K2TeF2Cl4 (space group I4/mmm) | DFT-HSE06 | theoretical smallest valence-to-conduction band gap at the same k-point 3.841 eV | hole effective mass (harmonic mean over directions) 1.618 m0
Na2Ba2UO2S4 (space group P-1), +3.6% uniaxial strain along [001], other dimensions held | DFT-HSE06 | theoretical smallest valence-to-conduction band gap at the same k-point 2.754 eV | hole effective mass (harmonic mean over directions) 1.709 m0
YNbSe4 (space group I41/a), at 6 GPa | HSE12s | theoretical smallest valence-to-conduction band gap at the same k-point 0.974 eV
Tl2PbBr4 (space group C2/m), -1.2% uniaxial strain along [100] | DFT-HSE06 | theoretical smallest valence-to-conduction band gap at the same k-point 2.968 eV | energy relative to the unstrained structure 0.103 meV/atom | tension-positive uniaxial stress -0.061 GPa
Au2AlGaSSe3 (space group P1) | DFT-PBEsol | theoretical smallest valence-to-conduction band gap at the same k-point 1.425 eV
MgAu2SiS2Se2 (space group C2) | DFT-HSE06 (remark: doubtful: it relaxed to a cell whose proportions differ from the given one's by over 8%) | theoretical smallest valence-to-conduction band gap at the same k-point 3.336 eV | hole effective mass (harmonic mean over directions) 0.643 m0
Cd4Hg3S6Se (space group R3m) | DFT-HSE06 | theoretical smallest valence-to-conduction band gap at the same k-point 0.668 eV
InTeF (space group P-1) | DD-RSH-CAM | theoretical smallest valence-to-conduction band gap at the same k-point 1.859 eV
HfTe5 (space group Cmcm) | B3LYP | theoretical smallest valence-to-conduction band gap at the same k-point 0.384 eV; vs observed: band gap = 0.02 eV (single crystal, Arrhenius fit of resistance)
CsYHgSe3 (space group Cmcm), -0.75% uniaxial strain along [010] | DFT-PBEsol | theoretical smallest valence-to-conduction band gap at the same k-point 1.374 eV; vs observed: unstrained CsYHgSe3 (orthorhombic, Cmcm): band gap = 2.54 eV (single crystal, (001) face, measured on (001) crystal face)
Hg7O3Cl2 (space group Pbcm), +2% biaxial strain in the (001) plane | AM05 | theoretical smallest valence-to-conduction band gap at the same k-point 1.083 eV
SrNa2SiTe4 (space group I222), on the lattice of SrAg2SiTe4 | DFT-HSE06 | theoretical smallest valence-to-conduction band gap at the same k-point 1.622 eV
AlTiTaO6 (space group P42nm) | evGW@r2SCAN | theoretical smallest valence-to-conduction band gap at the same k-point 4.582 eV
NaKIn2O2 (space group Cm) | B1WC | theoretical smallest valence-to-conduction band gap at the same k-point 1.367 eV
CClN (space group Pmmn), at 3 GPa | HSE06+D3 | theoretical smallest valence-to-conduction band gap at the same k-point 7.270 eV
C8H6N2O2Se4 (space group P-1) | r2SCAN+D3(BJ) | theoretical smallest valence-to-conduction band gap at the same k-point 0.884 eV
SnHf2S2Se4 (space group P3m1), on the lattice of SnPt2S2Se4 | DFT-HSE06 | theoretical smallest valence-to-conduction band gap at the same k-point 1.817 eV
SiSSe (space group P21/c), +1% uniaxial strain along [001] | HSE06+D3 | theoretical smallest valence-to-conduction band gap at the same k-point 3.949 eV | median optical transition energy 7.779 eV | energy relative to the unstrained structure 0.358 meV/atom | tension-positive uniaxial stress 0.455 GPa
wurtzite ZnSe (space group P63mc), -1.5% uniaxial strain along [11-20] | DFT-HSE06 | theoretical smallest valence-to-conduction band gap at the same k-point 2.331 eV | hole effective mass (harmonic mean over directions) 0.363 m0 | energy relative to the unstrained structure 1.302 meV/atom | tension-positive uniaxial stress -1.200 GPa; vs observed: unstrained ZnSe (wurtzite, P63mc): band gap = 2.8 eV; unstrained ZnSe (zincblende, F-43m): hole mass = 0.6 m_e
Cd2SSe, sheet | HSE06@PBE | theoretical smallest valence-to-conduction band gap at the same k-point 2.658 eV
RbInAs (space group C2/m) | DFT-r2SCAN | theoretical smallest valence-to-conduction band gap at the same k-point 0.929 eV
Hf3TiSe8 (space group R-3m), at 4.5 GPa | HSE06+D3(BJ) (remark: doubtful) | theoretical smallest valence-to-conduction band gap at the same k-point 0.277 eV
LiH4PCO3 (space group P21/c), -1.2% uniaxial strain along [010] | r2SCANh | theoretical smallest valence-to-conduction band gap at the same k-point 7.670 eV
Cd2Hg2ZnSe3S2 (space group Cm), +1% biaxial strain in the (100) plane | DFT-HSE06 | theoretical smallest valence-to-conduction band gap at the same k-point 0.998 eV | energy relative to the unstrained structure 1.217 meV/atom | mean in-plane normal stress in the tension-positive convention 0.819 GPa